Computed values

Formula	Symmetry	Theory	Remark	Longitudinal wave speed cL in a polycrystal [km/s]	Transverse sound velocity vt of the polycrystalline aggregate [km/s]	Debye temperature from elastic constants [K]	experiment
PdCuZn4	C2/m	GGA-PBEsol	-	4.506	2.039	289.0	-
Zr4SiGe7	Cm	GGA-PBEsol	-	5.714	3.414	432.8	-
Hf4CN	Cmmm	GGA-PBEsol	-	5.062	2.840	377.2	-
fcc Cu	-	PET-OMAD-S (machine-learned potential)	-	4.869	2.354	350.8	longitudinal speed of sound = 4759 m/s (annealed), transverse speed of sound = 2.27 km/s (approximate), Debye temperature = 343 K (fcc)
Sr2Ca4TeSe5	C2	GGA-PBEsol	-	4.528	2.667	290.6	-
Ta8Al2SiGe	P422	HSE06 hybrid DFT	-	5.327	3.072	397.6	-
Li2PdH6	Fm-3m	PET-OMAD-S (machine-learned potential)	-	4.110	2.381	394.5	-
YPdAs	F-43m	PET-MAD-S 1.6+D3(BJ) (machine-learned potential)	-	4.774	2.314	280.5	-
Nb5VMo2	C2	GGA-PBEsol	-	5.463	2.304	305.4	-
SrCa3TeS3	Amm2	GGA-PBEsol	-	5.283	3.116	348.6	-
BaAlGaO4	Cc	HSE06 hybrid DFT	-	5.435	2.903	388.4	-
Hf5ZrC2	C2/m	GGA-PBEsol	-	4.082	1.910	244.8	-
In2AlGaSe4	P1	GGA-PBEsol	-	2.671	1.450	163.1	-
CoAuNi	I4mm	GGA-PBEsol	-	4.690	2.337	334.2	-
RbK3Br4F4	Amm2	GGA-PBEsol	-	3.101	1.489	172.2	-
A15 Zr3Sn	-	PET-OMAD-S (machine-learned potential)	-	4.275	2.072	249.4	-
MgBeSi2As4	I-4	r2SCAN meta-GGA	-	5.890	3.385	404.6	-
BeZnTe2	Pmc2_1	GGA-PBEsol	-	4.175	2.359	267.5	-
LuCu4Au	F-43m	MACE-MPA-0 (machine-learned potential)	-	3.870	1.987	270.1	Debye temperature = 265 K (polycrystal, calorimetric, relaxation calorimetry)
Al3P2As	Imm2	GGA-PBEsol	-	7.027	3.928	470.2	-
MgYZnGa	F-43m	GGA-PBEsol	-	4.653	2.661	327.2	-
Hf2MoAu	Fm-3m	MACE-MPA-0 (machine-learned potential)	-	4.295	2.217	280.0	-
EuNi3	R-3m	r2SCAN meta-GGA	-	4.047	2.155	279.1	-
YScCuAg	F-43m	PET-OMat-S (machine-learned potential)	-	4.045	1.845	225.3	-
BaSrYAsO6	F-43m	MACE-MPA-0 (machine-learned potential)	-	6.198	3.396	469.1	-
CaHfIrAl	F-43m	PET-OMat-S (machine-learned potential)	-	4.237	2.142	271.8	-
BaCaGe2O6	Fm-3m	GGA-PBEsol	-	7.394	4.447	653.9	-
MgIn2Se2S2	P1	GGA-PBEsol	-	3.394	1.883	209.8	-
Cr5Pt	Cmmm	GGA-PBEsol	doubtful	5.750	3.151	453.7	-
Mo3CP2	R32	GGA-PBEsol	-	7.677	4.293	607.5	-
Na3SrCa2AsSb2	Amm2	GGA-PBEsol	-	4.308	2.610	283.9	-
Ru4CuPtAl6	C2/m	GGA-PBEsol	-	6.481	3.709	519.0	-